First-principles data

## monoclinic Sn<sub>2</sub>GeSiO<sub>8</sub> in C2/m, #12
PBE results
a: 9.165 Å
lattice constant b: 6.068 Å
lattice parameter c: 4.604 Å
theoretical density: 6.047 g/cm³
average nearest-neighbor distance: 1.878 Å
β (conventional cell): 91.18 °

## cubic Y<sub>3</sub>TlZnP<sub>4</sub> in P-43m, #215
PBE results
a: 6.486 Å

## FeB-type TiSi in Pnma
PBE results
a: 6.532 Å
lattice constant b: 3.648 Å
lattice parameter c: 5.007 Å
theoretical density: 4.228 g/cm³
average nearest-neighbor distance: 2.487 Å
minimum atomic pair distance r<sub>min</sub>: 2.406 Å
experiment: a = 6.55, b = 3.64, c = 4.99 Å (published cell of synthetic TiSi, on the paper's own axes), density = 4.21 g/cm³ (X-ray)

## rh-indium(III) oxide
PBEsol results
a: 5.501 Å
lattice parameter c: 14.50 Å
theoretical density: 7.280 g/cm³
average nearest-neighbor distance: 2.125 Å
minimum atomic pair distance r<sub>min</sub>: 2.125 Å
experiment: a = 5.487, c = 14.51 Å (α, corundum), density = 7.311 g/cm³ (hexagonal)

## Sc4InN5 in Immm
PBE results
a: 3.230 Å
lattice constant b: 4.559 Å
lattice parameter c: 16.09 Å

## trigonal W<sub>3</sub>MoS<sub>7</sub>Se in P3m1, #156
PBE+D3(BJ) results
a: 3.166 Å
lattice parameter c: 24.39 Å

## Pb3Sn2S2Se3 in Cm, Bi substituting for Pb (site 1 of 3), 1 in 9
PBEsol results
a: 7.253 Å
lattice constant b: 4.139 Å
lattice parameter c: 17.72 Å
average of the 6 shortest interatomic distances from the doping site: 2.914 Å
change in average atomic volume: -0.303 %

## monoclinic BeCd<sub>4</sub>Se<sub>2</sub>Te<sub>3</sub> in Cm, #8
r2SCAN results
a: 22.74 Å
lattice constant b: 4.370 Å
lattice parameter c: 6.232 Å
theoretical density: 5.568 g/cm³
average nearest-neighbor distance: 2.574 Å
β (conventional cell): 105.7 °

## monoclinic Fe<sub>2</sub>InSb in P2<sub>1</sub>, #4
PBEsol results
a: 5.015 Å
lattice constant b: 4.969 Å
lattice parameter c: 5.061 Å
theoretical density: 9.197 g/cm³
average nearest-neighbor distance: 2.547 Å
β (conventional cell): 94.32 °

## alpha-diniobium carbide in Pnma, #62
PBEsol results
a: 10.85 Å
lattice constant b: 3.068 Å
lattice parameter c: 4.941 Å
theoretical density: 7.986 g/cm³
average nearest-neighbor distance: 2.163 Å
minimum atomic pair distance r<sub>min</sub>: 2.163 Å
experiment: Nb2C (Mo2C type, hexagonal, P63/mmc): density = 7.85 g/cm³ (calculated from the lattice)

## In2GaP2As in P3m1, Te substituting for P (next to 3 Ga and 1 In), 25% Te
r2SCAN results
a: 4.220 Å
lattice parameter c: 10.50 Å
average of the 4 shortest interatomic distances from the doping site: 2.782 Å
change in average atomic volume: 9.025 %

## trigonal SnSi<sub>2</sub>Ge<sub>3</sub> in P3m1, #156, germanium-site arsenic (next to 1 Si and 3 Sn), 1/12 substitution
PBE results
a: 4.098 Å
lattice parameter c: 10.12 Å
average of the 4 shortest interatomic distances from the doping site: 2.607 Å
change in average atomic volume: 0.363 %

## SbSeI in Pnma
PBE+D3(BJ) results
a: 8.627 Å
lattice constant b: 4.110 Å
lattice parameter c: 10.39 Å
experiment: a = 8.708, b = 4.131, c = 10.422 Å (on the paper's own axes)

## D019 Ti<sub>3</sub>Ga
r2SCAN results
a: 5.688 Å
lattice parameter c: 4.614 Å
experiment: a = 5.742, c = 4.635 Å (diffraction)

## In5AlSb6 in Cm
PBE results
a: 20.19 Å
lattice constant b: 4.647 Å
lattice parameter c: 9.300 Å
β (conventional cell): 103.3 °

## monoclinic TiSn<sub>2</sub>S<sub>6</sub> in C2/m, #12
PBE+D3(BJ) results
a: 18.79 Å
lattice constant b: 3.571 Å
lattice parameter c: 5.708 Å
theoretical density: 4.144 g/cm³
average nearest-neighbor distance: 2.500 Å
β (conventional cell): 91.09 °

## HfSiC2 in P3m1, As substituting for C (next to 1 Si), 1 in 16
r2SCAN results
a: 3.345 Å
lattice parameter c: 11.23 Å
mean distance between the dopant and the closest atom: 2.219 Å
change in average atomic volume: 3.992 %

## ZrMoS4 in P-6m2
PBE+D3(BJ) results
a: 3.336 Å
lattice parameter c: 12.02 Å

## tetragonal indium arsenide in I-4m2, #119, indium-site cadmium, -1.5% equibiaxial strain parallel to (001), Cd doping level 12.5%
PBEsol results
a: 4.243 Å
lattice parameter c: 6.160 Å
average of the 4 shortest interatomic distances from the doping site: 2.594 Å
change in average atomic volume: -0.425 %

## Li2ScBiS4 in C2/m
PBEsol results
a: 12.33 Å
lattice constant b: 3.776 Å
lattice parameter c: 6.675 Å
theoretical density: 4.298 g/cm³
average nearest-neighbor distance: 2.618 Å
average bond length from Bi to its 6 closest atoms: 2.763 Å

## monoclinic In<sub>3</sub>GaAl<sub>3</sub>As<sub>7</sub> in Cm, #8, arsenic-site germanium (site 3 of 7), 1/21 substitution
PBEsol results
a: 7.151 Å
lattice constant b: 4.127 Å
lattice parameter c: 23.92 Å
average of the 4 shortest interatomic distances from the doping site: 2.468 Å
change in average atomic volume: 0.085 %

## B2 WMo
r2SCAN results
a: 3.164 Å
theoretical density: 14.66 g/cm³
average nearest-neighbor distance: 2.740 Å
minimum atomic pair distance r<sub>min</sub>: 2.740 Å

## tetragonal TiNbN<sub>2</sub> in I4<sub>1</sub>/amd, #141
r2SCAN results
a: 4.335 Å
lattice parameter c: 8.651 Å

## orthorhombic MgCuPI in Pmm2, #25, phosphorus-site tellurium, Te doping level: 12.5%
PBE results
a: 3.781 Å
lattice constant b: 4.381 Å
lattice parameter c: 6.509 Å
average of the 4 shortest interatomic distances from the doping site: 2.709 Å
change in average atomic volume: 2.445 %

## MgZn2O3, (010) film, about 15 Å thick ({110} on the underlying cubic axes)
PBE results
a: 3.274 Å
lattice constant b: 4.593 Å
average nearest-neighbor distance: 1.959 Å
thickness d from the bottommost to the topmost atom: 12.96 Å

## InGaAl2O6 in R3, point defect Sn_Ga, 1 in 4
PBE results
a: 5.135 Å
lattice parameter c: 13.65 Å
average of the 6 shortest interatomic distances from the doping site: 2.127 Å
change in average atomic volume: 3.110 %

## ScSbO4 in I-4, Lu substituting for Sc, 1 in 8
r2SCAN results
a: 6.089 Å
lattice parameter c: 8.739 Å
average of the 4 shortest interatomic distances from the doping site: 2.062 Å
change in average atomic volume: 1.376 %

## baddeleyite (zirconium dioxide)
PBEsol results
a: 5.116 Å
lattice constant b: 5.200 Å
lattice parameter c: 5.284 Å
theoretical density: 5.905 g/cm³
average nearest-neighbor distance: 2.078 Å
β (conventional cell): 99.59 °
experiment: a = 5.147, b = 5.205, c = 5.319 Å (powder XRD, on the paper's own axes), density = 5.7 g/cm³ (monoclinic, given as specific gravity)

## RbTiPBr2 in P-6m2
PBEsol results
a: 4.177 Å
lattice parameter c: 9.568 Å
theoretical density: 3.722 g/cm³
average nearest-neighbor distance: 2.647 Å
minimum atomic pair distance r<sub>min</sub>: 2.412 Å

## cubic Zr<sub>4</sub>C<sub>3</sub>N in Pm-3m, #221
PBEsol results
a: 4.641 Å

## rhombohedral Cd<sub>2</sub>AsCl in R3m, #160, arsenic-site sulfur, +2.4% biaxial strain in the (0001) plane (indexed on the ordered cell), 12.5% S doping
PBEsol results
a: 4.509 Å
lattice parameter c: 19.85 Å
average of the 4 shortest interatomic distances from the doping site: 2.604 Å
change in average atomic volume: -0.655 %

## tetragonal In<sub>2</sub>BPAs<sub>2</sub> in I-4m2, #119, boron-site zinc, 1/5 substitution
PBE results
a: 3.964 Å
lattice parameter c: 17.72 Å
average of the 4 shortest interatomic distances from the doping site: 2.576 Å
change in average atomic volume: 2.433 %